Calculated properties

* α-spodumene (LiAlSi$_{2}$O$_{6}$): PBE+D3 bulk modulus 139 GPa [measured: bulk modulus = 138.3 GPa (low-pressure clinopyroxene C2/c, single crystal, single-crystal X-ray diffraction compression)]